Calculations on hcp hafnium metal (P63/mmc) (spin-unpolarized) with r2SCAN+rVV10 yield an atomic volume of 22.1 Å³/atom. Measurements on Hf (P63/mmc) find a volume of 22.38 Å³/atom (diffraction).

Calculations on the (130) surface of ZrIrZn (Cmcm) with PET-MAD, on structures that it relaxed and DFT didn't (remark: on (130), with the saddle 0.17 eV below the gas) yield an activation energy for dissociative chemisorption of H2(g) (ML potential energies and geometries) of 0.00 eV.

Calculations on zircon-type scandium orthoarsenate with HSE yield a calculated band gap of 6.09 eV.

With HSE, we obtain for Ba3Ta2O8 (R-3m) a calculated E_g^dir of 6.10 eV, a crystal density of 6.54 g/cm3 and an E_hull (compound itself excluded from the hull) of 42 meV atom⁻¹.

With r²SCAN, we obtain for a neutral Cd vacancy in KCdAs (P4/nmm) (Cd-rich) an E_form of 1.59 eV.

Calculations on interstitial H (H_i) in ThFeAsN (P4/nmm) with r²SCAN yield a ΔV_rel(H_i) of 2.6 Å^3 and a change in total magnetization of the cell upon insertion of one H atom of 0.97 μB.

With RPBE, we obtain for the (211) surface of SmPd3S4 (Pm-3n) a RPBE-calculated carbon adsorption energy ΔE_C* of 3.34 eV.

Calculations on Sm3ErO6 (Ia-3) with HSE (remark: 4f levels left out) yield a calculated band gap of 5.09 eV.

With r²SCAN, we obtain for α-lithium metaaluminate (R-3m) (spin-unpolarized) a crystal density of 3.42 g/cm3 and a cohesive energy E_c of 5.68 eV per atom. Experiment gives LiAlO2 (α, R-3m) a density of 3.4 g/cm³ (theoretical density).

Calculations on Sr2NiH5 (I4mm) with r2SCAN+rVV10 yield an atomic volume of 12.7 Å³/atom.

With HSE, we obtain for Ga2AlTe3 (C2/m) a calculated E_g^dir of 1.96 eV.

Calculations on YTe3 (Cmcm) with vdW-DF3-opt2 yield a formation energy from the elements of -0.96 eV per atom.